First-principles data

Task: estimate the HSE06@PBE result for PbSrF4 (#129).
Answer: calculated minimum direct band gap 5.415 eV

Task: estimate the PET-MAD-S 1.6 (machine-learned potential) result for InPdLu (#189) (biaxial ε_∥ = +1%, (0001) plane).
Answer: elastic strain energy 0.882 meV/atom and mean in-plane stress (negative in compression) 0.727 GPa

Q: What does DFT-LDA give for BaZrGe2 (Pmn21) (+1% uniaxial strain along [010])?
A: The lattice constant a is 3.865 Å, the lattice parameter b is 8.752 Å, the cell length c is 5.482 Å, the mass per unit volume is 6.695 g/cc, the ⟨d_NN⟩ is 2.761 Å and the min. Ge–1NN distance is 2.593 Å.

Measurements on Zr3GeO8 (I-42m) find a = 5.005, c = 10.452 Å (diffraction).
Q: What does DFT (PBE) give for Zr3GeO8 (#121)?
A: The lattice constant a is 5.046 Å, the cell length c is 10.58 Å, the mass per unit volume is 5.845 g/cc and the ⟨d_NN⟩ is 1.958 Å.

Task: estimate the r2SCAN meta-GGA result for Na2PtO3 (Fddd) (-3% biaxial strain in the (001) plane).
Answer: reciprocal of the direction-averaged inverse hole effective mass 1.921 m0

Task: estimate the r2SCAN meta-GGA result for TiSO5 (#62) (remark: doubtful).
Answer: reciprocal of the direction-averaged inverse hole effective mass 1.629 m0

Q: What does DFT (PBE) give for ordered In0.25Al0.75N (#6) (biaxial ε_∥ = +1.5%, (001) plane)?
A: The lattice constant a is 5.312 Å, the lattice parameter b is 3.269 Å, the cell length c is 5.577 Å, the mass per unit volume is 4.318 g/cc, the ⟨d_NN⟩ is 1.939 Å and the min. Al–1NN distance is 1.858 Å.

Q: What does DFT (PBEsol) give for Cu3Ca2O4Cl2 (#139)?
A: The net spin moment is 0.07 μB/atom.

Q: What does DFT (PBE) give for CuNiZr (#189) (+1.5% axial strain along [1-100] at fixed cross-section)?
A: The density of electronic states g(E) within roughly 0.2 eV on either side of the Fermi level is 0.752 states/eV per atom, the elastic strain energy is 1.912 meV/atom and the uniaxial stress σ (positive in tension) is 2.789 GPa.

Task: estimate the MACE-MPA-0 (machine-learned potential) result for NbV2TiO8 (#12) (biaxial ε_∥ = +2.4%, (010) plane).
Answer: average volume per atom 11.5 Å³/atom

Task: estimate the DFT (PBEsol) result for NaSbTe2 (#166).
Answer: Hill shear modulus 17.57 GPa, Young's modulus (Voigt–Reuss–Hill average) 44.35 GPa, structural energy difference relative to the P3m1 form -166.1 meV/atom, Poisson's ratio from the Hill-averaged bulk and shear moduli 0.262 and aggregate compressional wave velocity V_P 3.183 km/s

Task: estimate the DFT (PBE) result for Sn2InCu3Ag2 (#6).
Answer: lattice constant a 5.172 Å, lattice parameter b 4.396 Å, cell length c 6.737 Å, mass per unit volume 8.378 g/cc, ⟨d_NN⟩ 2.706 Å and interaxial angle β in the conventional cell 101.0 degrees

Q: What does rVV10 give for Nb3TiO8 (#10) (using the TiV3O8 cell parameters)?
A: The density of electronic states g(E) within roughly 0.4 eV on either side of the Fermi level is 0.442 states/eV per atom.

Q: What does DFT (PBE) give for NiPtCoFe5 (#123) (+1.6% axial strain along [010] at fixed cross-section)?
A: The net spin moment is 1.95 μB/atom.

Q: What does r2SCAN meta-GGA give for ZrNiO3 (#148)?
A: The net spin moment is 0.00 μB/atom.

As measured, TiB2 (P6/mmm) has a volume of 8.55 Å³/atom (diffraction).
Q: What does DFT (PBE) give for AlB2-type TiB2 (P6/mmm)?
A: The average volume per atom is 8.5 Å³/atom.